{"compound": "AcTeBr", "space_group": "P4/nmm", "method": "r2SCAN+rVV10", "ΔEf [eV per atom]": -2.15}
{"compound": "MgTiCl₆", "space_group": "R-3", "method": "r2SCAN+rVV10", "ΔEf [eV per atom]": -1.96}
{"compound": "Tl₂CuIn₃Se₆", "space_group": "R3m", "method": "r2SCANh", "theoretical Eg (direct) [eV]": 1.14, "density [g/cm3]": 6.97}
{"compound": "SrOs2Si2", "space_group": "I4/mmm", "method": "PBE", "volume per atom [Å3/atom]": 18.4}
{"compound": "TlAu(SO₄)₂", "space_group": "C2/m", "method": "r2SCAN", "high-frequency dielectric constant ε∞ (r2SCAN)": 3.89}
{"compound": "BaCa2H6", "space_group": "P-62m", "method": "r2SCAN", "volume per atom [Å3/atom]": 14.1}
{"compound": "In₂S₃", "space_group": "Pbcn", "method": "r2SCAN+rVV10", "remark": "without LO-TO splitting", "ω_max(Γ) [cm⁻¹]": 366, "experiment": "In2S3 (beta, I41/amd): highest zone-centre phonon 368 cm⁻¹ (300 K, Raman)"}
{"compound": "MoSI", "space_group": "F-43m", "method": "the Wannier-Mott model (on r2SCAN's masses and permittivity)", "Wannier exciton Bohr radius aX [Å]": 6.8, "Wannier-Mott exciton binding energy [eV]": 0.124}
{"compound": "stibioclaudetite (SbAsO₃)", "method": "r2SCAN, on the structure from HSE06+D3", "high-frequency dielectric constant calculated with r2SCAN": 4.30}
{"compound": "SbSe2", "space_group": "P-3m1", "method": "PBEsol", "density [g/cm3]": 6.20, "total DOS at the Fermi energy [per eV per atom]": 0.62}
{"compound": "KSCN", "space_group": "Cm", "method": "r2SCAN", "magnetic moment per atom [μB/atom]": 0.00}
{"compound": "LiReO₄", "space_group": "F-43m", "method": "r2SCAN", "volume per atom [Å3/atom]": 25.1, "experiment": "LiReO4 (P-1): volume 14.47 Å³/atom (diffraction)"}
{"compound": "Sc3As2S", "space_group": "Immm", "method": "phonons alone in r2SCAN, at 300 K", "electron mean free path λ at room temperature (r2SCAN) [nm]": 11.6}
{"compound": "LiBaBr₃", "space_group": "Ama2", "method": "r2SCAN+rVV10", "static dielectric constant": 8.7}
{"compound": "Ca₂ZnGa₂", "space_group": "Cmcm", "method": "r2SCAN+rVV10", "density [g/cm3]": 4.18, "energy relative to competing phases [meV per atom]": 26, "energy of cohesion [eV per atom]": 2.91, "total DOS at the Fermi energy [per eV per atom]": 0.36}
{"compound": "TlBaSe₂", "space_group": "I-42m", "method": "r2SCAN+rVV10", "ΔEf [eV per atom]": -1.36}
{"compound": "Lu₂SbHO₂", "space_group": "Fmm2", "method": "r2SCAN+D3", "ΔEf [eV per atom]": -2.34}
{"compound": "YBrCl₄", "space_group": "P2₁", "method": "r2SCAN+rVV10", "ΔEf [eV per atom]": -1.83}
{"compound": "Pt₂In₆Te", "space_group": "I4/mmm", "system": "wavelength: 800, thickness: 10", "method": "PBE", "C*ab": 3, "solar absorption efficiency of a flat surface [%]": 32, "visible light transmittance of a 10 nm thick film [%]": 23, "bandwidth of hyperbolic dispersion [eV]": 0.00}
{"compound": "PbBiO", "space_group": "P2₁/m", "method": "HSE06", "theoretical Eg (direct) [eV]": 0.73}
{"compound": "Na2HgSiS4", "space_group": "I-4", "method": "G0W0 with the Bethe-Salpeter equation (from r2SCAN)", "lowest zero-momentum exciton energy EX (G0W0/BSE) [eV]": 3.66, "theoretical exciton binding energy Eb accounted for in the optical band gap [eV]": 0.41}
{"compound": "RbTl3IBr3", "space_group": "Pm-3m", "method": "r2SCAN+rVV10", "ΔEf [eV per atom]": -1.12}
{"compound": "AgPb₂Br₅", "space_group": "C2/c", "method": "HSE06+D3", "theoretical Eg (direct) [eV]": 3.03, "density [g/cm3]": 6.77, "energy relative to competing phases [meV per atom]": 4}
{"compound": "monoclinic AlNbO₄", "method": "PBEsol", "theoretical Eg (direct) [eV]": 3.83}